First-principles data

* cuprite (Cu2O), -1.5% axial strain in the [111] direction: GGA-PBEsol V/N 13 Å3/atom [measured: unstrained Cu2O (Pn-3m): volume = 12.97 Å³/atom (diffraction)]
* trigonal AgRbI2 [P-3m1], pressure: 4 GPa: GGA-PBE V/N 33 Å3/atom
* trigonal Sb2AlP3 [P3m1]: GGA-PBEsol V/N 27 Å3/atom
* TiSnO4 [Pnc2]: PET-OMat-S (machine-learned potential) V/N 12 Å3/atom
* tetragonal Co6TaTi [P4/mmm], +2.4% axial strain in the [100] direction: EAM (force field) V/N 13 Å3/atom
* cubic Na6AsPO8 [P23]: GGA-PBEsol V/N 13 Å3/atom
* Sr2ZrSnO6 [I4/m]: vdW-DF V/N 15 Å3/atom
* paraelectric TaLiO3, -2.25% axial strain in the [1-100] direction: PW91 V/N 11 Å3/atom [measured: unstrained TaLiO3 (R3c): volume = 10.57 Å³/atom (293 K, diffraction)]
* K2NaNb3Se9 [P3m1]: GGA-PBEsol V/N 27 Å3/atom
* wurtzite GaAs, +3.6% axial strain in the [11-20] direction: r²SCAN V/N 23 Å3/atom [measured: unstrained GaAs (F-43m): volume = 22.59 Å³/atom (diffraction)]
* orthorhombic Al2CuAgNi2 [Amm2], +2.4% (001) biaxial strain: AM05 V/N 15 Å3/atom
* tetragonal SnZr2Sr3O9 [P4/mmm]: r²SCAN V/N 14 Å3/atom